Calculated properties

Compound & Space group & Case & Method & Remark & Result & measured \\
\hline
Ca2CdSi & Fm-3m & - & GGA-PBEsol & without LO-TO splitting & highest phonon wavenumber at q = 0 (without LO–TO splitting) 201 cm-1 & - \\
RuPb2 & I4/mcm & 1.5 GPa & HSE & - & calculated band-gap energy 0.0 eV & - \\
KNaHOCl & Pm & - & GGA-PBEsol & - & mean atomic volume 18 A^3/atom & - \\
RhPt2Zn & Cmmm & (001) plane strained biaxially by -4.5%, remaining dimensions unchanged & OFR2 & - & density of electronic states g(E) within roughly 0.2 eV on either side of the Fermi level 0.704 states/eV per atom; average Fermi velocity 5.328 10⁵ m/s; E(ε) − E(0) 121.4 meV atom⁻¹; mean in-plane stress σ_∥ (positive = tensile) -33.95 GPa & - \\
MgCu2SiS2Te2 & C2 & - & optB88-vdW & - & formation energy -0.5 eV atom⁻¹ & - \\
Zr2CuP & Amm2 & - & r²SCAN & - & formation energy -0.9 eV atom⁻¹ & - \\
L12 Fe3Pt & Pm-3m & +2.4% biaxial strain in the (110) plane, other dimensions held & LDA (VWN) & - & net magnetic moment μ 2.1 μB/atom & unstrained Fe0.75Pt0.25 (Pm-3m): saturation moment per atom = 2.15 μB \\
NaMnSb & P4/nmm & -0.5% [100] uniaxial strain & PBEsol+DMFT & - & max. long-lived d moment (PM state) 4.785 Bohr magnetons; instantaneous d-shell moment (maximum over sites) 4.808 Bohr magnetons & - \\
Gd3GaO & Pm-3m & - & PBEsol+U & not the ground state & density of electronic states g(E) within roughly 0.2 eV on either side of the Fermi level 0.508 states/eV per atom; spin polarization near the Fermi level 29.75 %; highest spin magnetic moment among all atomic sites 6.989 Bohr magnetons & - \\
RuRh3Al4 & P4/mmm & keeping the RuCo3Al4 lattice & r²SCAN & - & frequency of the lowest Γ-point optical mode (negative values denote imaginary frequencies) 118.9 cm-1 & - \\
ReB2-type RuB2 & - & - & GGA-PBEsol & - & ρ_ph(300 K) in the ab plane 91.64 micro-ohm cm; e-ph resistivity at 300 K (I ∥ c) 15.45 micro-ohm cm; conduction-electron mean free path at 300 K 6.183 nm & RuB2 (orthorhombic layered, puckered boron honeycomb, Pmmn): resistivity = 22.5 μΩ cm (315 K, electrical transport) \\
CaY2InC & P4/mmm & - & SevenNet-0 (machine-learned potential) & - & formation energy -0.4 eV atom⁻¹ & - \\
Ta2WMo & F-43m & - & HSEsol & - & calculated band-gap energy 0.0 eV & - \\
KAl2NbO6 & R3 & - & r2SCAN+D3(BJ) & - & average electronic part of the relative permittivity 3.937; n_∞ (orientational average) 1.984; Δn (n_e − n_o) -0.092 & - \\
Cd2HgMgSSe3 & Pm & - & PET-OMat-S (machine-learned potential) & - & G_H 15.62 GPa; Hill-averaged Young's modulus 42.07 GPa; maximum zone-centre phonon frequency ω_max of the modelled cell 297.7 cm-1; mixing energy relative to Cd3MgSSe3 and Hg3MgSSe3 in the Pm structure 2.998 meV atom⁻¹; Hill-averaged Poisson ratio 0.347; longitudinal wave speed c_L in a polycrystal 3.555 km s⁻¹ & - \\
SnO & Pmn2_1 & - & rVV10 & - & calculated band-gap energy 1.4 eV & SnO (P4/nmm): band gap = 0.7 eV \\
MgSbSeSI & C2/m & - & PET-OMat-S (machine-learned potential) & - & mean atomic volume 27 A^3/atom & - \\
In3AlPSb3 & Amm2 & keeping the In3AlAsSb3 lattice & HSE & - & calculated E_g (direct) 0.320 eV & - \\
B20 NiSi & P213 & +1.2% uniaxial strain along [111] & HSEsol & - & mean atomic volume 11 A^3/atom & unstrained NiSi (Pnma): volume = 12.15 Å³/atom (diffraction) \\
Pb6S2Se3Te & C2/m & - & PET-OMat-S (machine-learned potential) & - & formation energy -0.5 eV atom⁻¹ & - \\
MgZn4O5 & I-4m2 & - & r²SCAN & - & lattice constant a 3.228 Å; lattice constant c 22.65 Å; density ρ 5.149 g/cm^3; mean nearest-neighbor separation 1.970 Å & - \\
ZrSn5N8 & R-3m & - & r²SCAN & - & density ρ 7.102 g/cm^3; mean nearest-neighbor separation 2.119 Å; lattice constant a 6.432 Å; lattice constant c 15.60 Å; average distance from the Sn site to its first coordination shell 2.162 Å & - \\
CsLi2Cl2I & P2_1/m & - & r²SCAN & - & formation energy -2.0 eV atom⁻¹ & - \\
SiSSe & Ima2 & under biaxial strain of -1% in the (010) plane & HSE06+D3 & without LO-TO splitting & highest phonon wavenumber at q = 0 (without LO–TO splitting) 609 cm-1 & - \\